DFT results

KAg<sub>3</sub>ZrSe<sub>4</sub> (P-43m) was studied in r2SCAN meta-GGA (remark: without LO-TO splitting), where its highest-frequency Γ mode without LO–TO splitting equals 283 cm-1.

Zn<sub>4</sub>HgO<sub>5</sub> (I4/m) was studied in MACE-MPA-0 (machine-learned potential) (remark: without LO-TO splitting), where its highest-frequency Γ mode without LO–TO splitting equals 492 cm-1.

B3AlPSb3 (R3m) was studied in DFT (PBEsol) (remark: without LO-TO splitting), where its highest-frequency Γ mode without LO–TO splitting equals 595 cm-1.

Within DFT (PBEsol), B2 BaTe (remark: without LO-TO splitting) is found to have a highest-frequency Γ mode without LO–TO splitting of 72 cm-1.

Hf<sub>3</sub>N<sub>4</sub> (R-3m) was studied in DFT (PBEsol) (remark: without LO-TO splitting), where its highest-frequency Γ mode without LO–TO splitting equals 729 cm-1.

Al<sub>3</sub>AsSb<sub>2</sub> (Imm2) (under 1.5 GPa) was studied in DFT (PBEsol) (remark: without LO-TO splitting), where its highest-frequency Γ mode without LO–TO splitting equals 354 cm-1.

In<sub>4</sub>GaP<sub>4</sub>As (I-4m2) (under 0.5 GPa) was studied in GFN1-xTB (tight binding) (remark: without LO-TO splitting), where its highest-frequency Γ mode without LO–TO splitting equals 366 cm-1.

SrAlF<sub>6</sub> (Fm-3m) was studied in SevenNet-l3i5 (machine-learned potential) (remark: without LO-TO splitting), where its highest-frequency Γ mode without LO–TO splitting equals 576 cm-1.

Cd<sub>2</sub>SeTe (Pmm2) was studied in r2SCAN meta-GGA (remark: without LO-TO splitting), where its highest-frequency Γ mode without LO–TO splitting equals 183 cm-1.

Within DFT (PBEsol), L21 MnPd<sub>2</sub>In (under biaxial strain of -0.75% in the (001) plane) (remark: without LO-TO splitting) is found to have a highest-frequency Γ mode without LO–TO splitting of 190 cm-1.

Nb3As (Pm-3n) was studied in r2SCAN meta-GGA (remark: doubtful; without LO-TO splitting), where its highest-frequency Γ mode without LO–TO splitting equals 266 cm-1.

Within DFT-LDA, LaCuP<sub>2</sub> (I-4m2) (remark: without LO-TO splitting) is found to have a highest-frequency Γ mode without LO–TO splitting of 435 cm-1.

Ag<sub>2</sub>Li<sub>2</sub>SrP<sub>2</sub> (R-3m) was studied in MACE-MPA-0 (machine-learned potential) (remark: without LO-TO splitting), where its highest-frequency Γ mode without LO–TO splitting equals 382 cm-1.

Mg<sub>2</sub>Cd<sub>4</sub>S<sub>3</sub>Se<sub>3</sub> (P3m1) (under 4.5 GPa) was studied in r2SCAN meta-GGA (remark: without LO-TO splitting), where its highest-frequency Γ mode without LO–TO splitting equals 400 cm-1.

Sn2SiC (P3m1) was studied in r2SCAN meta-GGA (remark: without LO-TO splitting), where its highest-frequency Γ mode without LO–TO splitting equals 804 cm-1.

Within DFT (PBEsol), Ta<sub>5</sub>V (Cmmm) (under biaxial strain of +0.75% in the (010) plane) (remark: without LO-TO splitting) is found to have a highest-frequency Γ mode without LO–TO splitting of 215 cm-1.

XA-type Fe<sub>2</sub>CoSi was studied in r2SCAN meta-GGA (remark: without LO-TO splitting), where its highest-frequency Γ mode without LO–TO splitting equals 343 cm-1.

Within HISS, Ba<sub>3</sub>SnO<sub>4</sub> (I4/mmm) (remark: without LO-TO splitting) is found to have a highest-frequency Γ mode without LO–TO splitting of 543 cm-1.

Within rVV10, Ta<sub>3</sub>Se<sub>2</sub> (I4/mmm) (remark: without LO-TO splitting) is found to have a highest-frequency Γ mode without LO–TO splitting of 216 cm-1.

Within r2SCAN meta-GGA, ZrCo2P2 (P-3m1) (+1% uniaxial strain along [11-20]) (remark: without LO-TO splitting) is found to have a highest-frequency Γ mode without LO–TO splitting of 403 cm-1.

As measured, AlN (F-43m) has a highest zone-centre phonon of 646 cm⁻¹ (film, infrared spectroscopic ellipsometry). Within DFT (PBEsol), AlN (P4<sub>2</sub>/mnm) (remark: without LO-TO splitting) is found to have a highest-frequency Γ mode without LO–TO splitting of 806 cm-1.

Within DFT (PBEsol), Heusler FeCo<sub>2</sub>Ge (Fm-3m) (ε_[111] = -0.8%, uniaxial) (remark: without LO-TO splitting) is found to have a highest-frequency Γ mode without LO–TO splitting of 262 cm-1.

Within rVV10, H2HgNCl (Pmma) (+0.5% uniaxial strain along [010]) (remark: without LO-TO splitting) is found to have a highest-frequency Γ mode without LO–TO splitting of 3236 cm-1.

Within r2SCAN meta-GGA, CoGa (P213) (remark: without LO-TO splitting) is found to have a highest-frequency Γ mode without LO–TO splitting of 287 cm-1.